r2SCAN predicts that V<sub>4</sub>Bi<sub>2</sub>O<sub>11</sub> [C2/m] has a magnetic moment of 0.06 μB/atom. Measurements on Rh3GdB (Pm-3m) find a saturation moment per atom of 1.384 μB (cubic perovskite, powder, in a saturating field, SQUID magnetometry). revPBE gives perovskite-type Rh<sub>3</sub>GdB a magnetic moment of 1.36 μB/atom. PBE predicts that ordered NaMnP<sub>0.25</sub>As<sub>0.75</sub> [Pmm2] has a magnetic moment of 0.53 μB/atom. revTPSS predicts that vanadium dioxide (VO<sub>2</sub>) [Pmc2<sub>1</sub>] (under biaxial strain of +4.5% in the (001) plane) (remark: not the ground state) has a magnetic moment of 0.00 μB/atom. PBE+D3(BJ) predicts that WReSe3Te [P3m1] has a magnetic moment of 0.08 μB/atom. PBE+U predicts that ZnCoO<sub>2</sub> [P3m1] (remark: not the ground state) has a magnetic moment of 0.75 μB/atom. PBE predicts that FeCr<sub>3</sub>Si<sub>4</sub> [R3] (remark: doubtful) has a magnetic moment of 0.35 μB/atom. PBEsol gives Ni<sub>2</sub>PtCo [R-3m] a magnetic moment of 0.84 μB/atom. LDA predicts that chromium dibromide (CrBr<sub>2</sub>) [P-1] (under biaxial strain of +1% in the (001) plane) has a magnetic moment of 0.00 μB/atom. PBEsol predicts that BiLa<sub>2</sub>FeO<sub>6</sub> [R-3] (ε = +1.6% along [1-100], all other strain components zero) has a magnetic moment of 0.50 μB/atom. r2SCAN predicts that Cr<sub>2</sub>CuAgSe<sub>4</sub> [Cm] has a magnetic moment of 0.75 μB/atom. MS2 gives NbVSe<sub>4</sub> [Cmmm] (under biaxial strain of -2% in the (001) plane) a magnetic moment of 0.27 μB/atom. PBE+U predicts that ZnGd<sub>3</sub>Ge<sub>2</sub> [Pnma] has a magnetic moment of 3.75 μB/atom. optB88-vdW predicts that spinel tricobalt tetroxide (at a pressure of 3 GPa) has a magnetic moment of 0.00 μB/atom. PBE gives FeGeSi [Ima2] (spins alternating (100) planes) a magnetic moment of 0.00 μB/atom. PBEsol predicts that Ti<sub>2</sub>NiCoO<sub>6</sub> [R3] (uniaxial [0001] strain of +0.5%) has a magnetic moment of 0.50 μB/atom. PBEsol gives FeF3 [Pm-3m] (+0.8% biaxial strain in the (001) plane) a magnetic moment of 1.23 μB/atom. PBEsol gives AlB2-type chromium diboride a magnetic moment of 0.32 μB/atom. PBEsol gives RhCo2Ni [Pmm2] a magnetic moment of 1.21 μB/atom. r2SCAN gives C36 Co<sub>2</sub>Ti (remark: doubtful) a magnetic moment of 0.61 μB/atom. PBEsol gives a sheet of Mn2P2S3Te3 (+2% biaxial strain in its plane) a magnetic moment of 0.86 μB/atom. PBE+U predicts that LiNi5F12 [Cmmm] has a magnetic moment of 0.50 μB/atom. PBE gives PtCoFe<sub>6</sub> [P4/mmm] (uniaxial [110] strain of -2%) a magnetic moment of 2.28 μB/atom. r2SCAN gives NiNa<sub>2</sub>F<sub>4</sub> [Pbam] a magnetic moment of 0.29 μB/atom. PBE+D3(BJ) gives ReMo<sub>2</sub>S<sub>6</sub> [P3m1] (under biaxial strain of +1.5% in the (0001) plane) a magnetic moment of 0.07 μB/atom. r2SCAN+rVV10 gives CoIrMo<sub>2</sub> [P3m1] a magnetic moment of 0.32 μB/atom. LDA predicts that MoOS [F-43m] has a magnetic moment of 0.66 μB/atom. PBE gives inverse perovskite InNSm3 (uniaxially strained by -0.75% along [001]) a magnetic moment of 3.44 μB/atom. PBE+U gives Tl2FeCrF7 [Imma] a magnetic moment of 0.64 μB/atom. PBE gives Cu<sub>2</sub>Co [I4/mmm] a magnetic moment of 0.53 μB/atom. HSE06 predicts that Fe<sub>3</sub>GeS<sub>4</sub>O [P-6m2] (under biaxial strain of +2.4% in the (0001) plane) has a magnetic moment of 1.33 μB/atom. r2SCAN gives MnHfSr<sub>2</sub>O<sub>6</sub> [P4/mmm] (remark: not the ground state) a magnetic moment of 0.31 μB/atom.